Computed values

## cubic barium fluoride (space group Fm-3m, no. 225), at 2.5 GPa
HSE06 results
calculated electronic band gap: 9.01 eV
lab value: BaF2 (Fm-3m) at ambient pressure: band gap = 10.5 eV

## LiI (space group Cmcm), on the lattice of InI
r2SCAN results
average distance from each atom to its closest neighbor: 2.674 angstrom
average of the 7 shortest interatomic distances from the Li site: 3.541 angstrom

## 3C-silicon carbide (space group F-43m, no. 216), -3.6% biaxial strain in the (001) plane
GW (G0W0 from PBE) results
calculated electronic band gap: 1.85 eV
lab value: unstrained SiC (β, sphalerite, F-43m): band gap = 2.3 eV (298 K)

## Al$_3$P$_2$As (space group P3m1, no. 156)
GFN1-xTB (tight binding) results
remark: without LO-TO splitting
top zone-centre optical mode: 414 cm^-1

## TiWC (space group P3m1, no. 156)
PBEsol results
unit cell dimension a: 2.982 angstrom
c lattice constant: 4.791 angstrom
ρ$_{calc}$: 10.97 g/cc
average distance from each atom to its closest neighbor: 2.103 angstrom

## AlPb (space group P4/mmm, no. 123)
PBEsol results
Γ-point frequency of the computational cell's topmost phonon branch: 178.3 cm^-1

## antifluorite lithium sulfide (space group Fm-3m, no. 225), -1.5% biaxial strain in the (110) plane
PET-MAD-S 1.6 (machine-learned potential) results
frequency of the lowest Γ-point optical mode (negative values denote imaginary frequencies): 335.4 cm^-1

## VMo$_2$B$_6$ (space group R-3m, no. 166)
PET-OMAD-S (machine-learned potential) results
G$_{VRH}$: 187.0 GPa
E$_{VRH}$: 447.9 GPa
Γ-point frequency of the computational cell's topmost phonon branch: 901.3 cm^-1
ν$_{VRH}$: 0.197
isotropic aggregate V$_P$: 8.528 km s⁻¹
aggregate shear-wave velocity V$_S$: 5.238 km s⁻¹

## zinc-blende cadmium telluride
PET-OMat-S+D3(BJ) (machine-learned potential) results
mean atomic volume: 34.7 Å³ per atom
lab value: volume = 34.01 Å³/atom (diffraction)

## delta′-dititanium nitride
PET-OMat-S (machine-learned potential) results
remark: without LO-TO splitting
top zone-centre optical mode: 615 cm^-1

## AlZrC$_2$ (space group R-3m, no. 166)
SevenNet-0 (machine-learned potential) results
mean atomic volume: 11.5 Å³ per atom

## Na$_4$HF$_3$ (space group Pm-3m, no. 221)
PBEsol results
G$_{VRH}$: 28.70 GPa
E$_{VRH}$: 70.31 GPa
Γ-point frequency of the computational cell's topmost phonon branch: 788.7 cm^-1
ΔE$_{mix}$ vs. Fm-3m NaF and Fm-3m NaH: 3.891 meV per atom
ν$_{VRH}$: 0.225
isotropic aggregate V$_P$: 5.730 km s⁻¹